Computed values

Formula; Symmetry; Case; Theory; Remark; Result; expt.
B20 FeSi; -; -; LAK; -; computed E_g^dir 0.585 eV; smallest direct gap 0.07 eV (cubic FeSi (B20), single crystal, 7 K, spectroscopic ellipsometry)
O'3-NaNiO₂; -; (100) surface, d_slab = 5.0 Å; PBEsol; doubtful: the cells may differ in a second way, such as a distortion that only some of them made, so their differences needn't come from the stated change; IP 6.47 eV; -
TaNbO₅; Pm; neutral Nb vacancy, 28 atoms per supercell, pure elements as reference; LDA; -; ΔE_f 16.24 eV; -
HfOTe; P3m1; (112̄0) surface, d_slab = 5.3 Å; optB88-vdW; -; electron affinity (EA) 4.27 eV; -
rh-In₂O₃; -; (0001) surface, d_slab = 7.4 Å; revPBE; -; electron affinity (EA) 5.17 eV; In2O3 (Ia-3): electron affinity 4.5 eV
Ga4As3N; P-43m; -; PBEsol; doubtful; density of states within about 0.4 eV of the Fermi energy 0.107 states/eV per atom; -
HfO₂; Pbca; (001) surface, d_slab = 15.1 Å; PBEsol; -; "nearest-neighbor distance averaged over all atoms 2.064 angstrom; film thickness measured between the outermost atomic centers 14.38 angstrom; minimum atomic pair distance r_min 1.966 angstrom"; -
ordered AlP₀.₅As₀.₅; R3m; (112̄0) surface, d_slab = 5.9 Å; PBEsol; -; IP 5.47 eV; -